DFT-PBEsol run on CsMn2P2 (space group I4/mmm), +1.6% biaxial strain in the (001) plane, other dimensions held finished: density of states within about 0.2 eV of the Fermi energy = 0.685 states/eV per atom, spin polarisation near the Fermi level = -69.80 %, maximum local spin moment = 1.751 μB, strain energy = 4.355 meV per atom, average in-plane stress (σxx + σyy)/2 (tensile > 0) = 2.184 GPa; vs experiment: CsMn2P2 (I4/mmm): ordered moment = 2.94 μB (for Mn, at 3.5 K, by neutron diffraction, on a powder)
DFT-PBEsol run on orthorhombic NiPtCoFe (space group #47), applied [001]–[010] shear of +1.8% finished: density of states within about 0.2 eV of the Fermi energy = 0.717 states/eV per atom, spin polarisation near the Fermi level = -41.26 %, maximum local spin moment = 2.844 μB, strain energy = 1.911 meV per atom, shear stress component = 2.807 GPa
DFT-r2SCAN run on HfMoN (space group P3m1) finished: density of states within about 0.2 eV of the Fermi energy = 0.301 states/eV per atom, ⟨vF⟩ = 5.979 10⁵ m/s
DFT-PBEsol run on orthorhombic WTaTi (space group #74), -1.2% uniaxial deformation along [001] finished: density of states within about 0.2 eV of the Fermi energy = 0.927 states/eV per atom, strain energy = 1.500 meV per atom, axial stress under uniaxial loading (tensile positive) = -2.315 GPa
DFT (LDA) run on cubic RuSi2 (space group #225), cell parameters taken from CoSi2 finished: density of states within about 0.2 eV of the Fermi energy = 0.568 states/eV per atom, ⟨vF⟩ = 6.725 10⁵ m/s
revPBE run on cubic Al3Ag (space group #221), cell parameters taken from CuAl3 finished: density of states within about 0.2 eV of the Fermi energy = 0.332 states/eV per atom, ⟨vF⟩ = 12.57 10⁵ m/s
DFT-PBE run on trigonal Nb2TaC3 (space group #164) finished: density of states within about 0.2 eV of the Fermi energy = 0.344 states/eV per atom
DFT-PBEsol run on orthorhombic Nb3CN2 (space group #38) finished: density of states within about 0.2 eV of the Fermi energy = 0.260 states/eV per atom
revTPSS run on cubic Au (space group #229) (remark: doubtful) finished: density of states within about 0.2 eV of the Fermi energy = 0.278 states/eV per atom
DFT-r2SCAN run on tetragonal Ga6PdCe (space group #123), under biaxial strain of -3% in the (100) plane (remark: doubtful: the average over energy may be far from the value at the Fermi level itself, and can even change the other way) finished: density of states within about 0.2 eV of the Fermi energy = 0.631 states/eV per atom
DFT-r2SCAN run on tetragonal Rh2LaAs2 (space group #129) finished: density of states within about 0.2 eV of the Fermi energy = 0.638 states/eV per atom
DFT-PBE run on InBi (space group P63mc) (remark: doubtful) finished: density of states within about 0.2 eV of the Fermi energy = 0.057 states/eV per atom
DFT-PBEsol run on cubic SnAg2Au (space group #225) finished: density of states within about 0.2 eV of the Fermi energy = 0.274 states/eV per atom, ⟨vF⟩ = 11.07 10⁵ m/s
DFT-PBEsol run on δ-SnAu (space group #194), under biaxial strain of +3% in the (10-10) plane finished: density of states within about 0.2 eV of the Fermi energy = 0.335 states/eV per atom, ⟨vF⟩ = 11.11 10⁵ m/s, average in-plane stress (σxx + σyy)/2 (tensile > 0) = 2.585 GPa
DFT-PBEsol run on tetragonal WO2 (space group #136), cell parameters taken from MnO2 (remark: doubtful) finished: density of states within about 0.2 eV of the Fermi energy = 0.478 states/eV per atom
DFT-PBE run on hexagonal CoIrMn2Ge2 (space group #187), under biaxial strain of +2% in the (0001) plane finished: density of states within about 0.2 eV of the Fermi energy = 0.715 states/eV per atom, spin polarisation near the Fermi level = -2.10 %, maximum local spin moment = 2.744 μB
AM05 run on trigonal Ta3B2Si (space group #164), cell parameters taken from Ta3C2Si finished: density of states within about 0.2 eV of the Fermi energy = 0.574 states/eV per atom
DFT-PBEsol run on C15 ScAl2 (space group Fd-3m), -0.75% uniaxial strain along [111] finished: density of states within about 0.2 eV of the Fermi energy = 0.605 states/eV per atom, strain energy = 0.504 meV per atom, axial stress under uniaxial loading (tensile positive) = -1.263 GPa
DFT-PBE run on monoclinic Sn4Pb4CuAu (space group #5), under biaxial strain of +2% in the (001) plane finished: density of states within about 0.2 eV of the Fermi energy = 0.496 states/eV per atom, strain energy = 4.371 meV per atom, average in-plane stress (σxx + σyy)/2 (tensile > 0) = 1.266 GPa
DFT-PBEsol run on tetragonal AlTi (space group #129) finished: density of states within about 0.2 eV of the Fermi energy = 0.924 states/eV per atom, ⟨vF⟩ = 2.663 10⁵ m/s
DFT-PBEsol run on tetragonal TiNbO4 (space group #119) finished: density of states within about 0.2 eV of the Fermi energy = 0.586 states/eV per atom, spin polarisation near the Fermi level = 54.13 %, maximum local spin moment = 0.385 μB
DFT-PBEsol run on orthorhombic Sn2Si3CGe4 (space group #44), under biaxial strain of +1% in the (001) plane finished: density of states within about 0.2 eV of the Fermi energy = 0.112 states/eV per atom, strain energy = 1.604 meV per atom, average in-plane stress (σxx + σyy)/2 (tensile > 0) = 1.260 GPa
LDA (VWN) run on La2Cu2Mg (space group P4/mbm) finished: density of states within about 0.2 eV of the Fermi energy = 0.977 states/eV per atom
DFT-PBEsol run on monoclinic SnIn6 (space group #12), under biaxial strain of -0.75% in the (001) plane (remark: doubtful: the k-mesh, or the interpolation on it, may be too coarse) finished: density of states within about 0.2 eV of the Fermi energy = 0.443 states/eV per atom
RPBE run on LaCu4Ni (space group Cmmm), -3% biaxial strain in the (001) plane finished: density of states within about 0.2 eV of the Fermi energy = 0.542 states/eV per atom
vdW-DF-C09 run on tetragonal AlZr (space group #123), -0.8% uniaxial deformation along [001] finished: density of states within about 0.2 eV of the Fermi energy = 0.748 states/eV per atom, ⟨vF⟩ = 4.891 10⁵ m/s, strain energy = 0.353 meV per atom, axial stress under uniaxial loading (tensile positive) = -0.854 GPa
DFT-r2SCAN run on tetragonal SnCa2PBr3 (space group #123), -0.75% uniaxial deformation along [100] finished: density of states within about 0.2 eV of the Fermi energy = 0.067 states/eV per atom, strain energy = 0.512 meV per atom, axial stress under uniaxial loading (tensile positive) = -0.693 GPa
PBE+D3 run on Au2Bi (space group P63/mmc), at 0.5 GPa finished: density of states within about 0.2 eV of the Fermi energy = 0.370 states/eV per atom
DFT-PBE run on orthorhombic In4N3As (space group #25) (remark: doubtful: the k-mesh, or the interpolation on it, may be too coarse) finished: density of states within about 0.2 eV of the Fermi energy = 0.110 states/eV per atom
DFT-PBE run on rhombohedral Zr5C2N3 (space group #166) finished: density of states within about 0.2 eV of the Fermi energy = 0.256 states/eV per atom
DFT (LDA) run on Hf2Rh3Pt3B2 (space group P4mm) finished: density of states within about 0.2 eV of the Fermi energy = 0.342 states/eV per atom
PBEsol+U run on tetragonal TiYSi (space group #129) finished: density of states within about 0.2 eV of the Fermi energy = 1.089 states/eV per atom, maximum local spin moment = 0.000 μB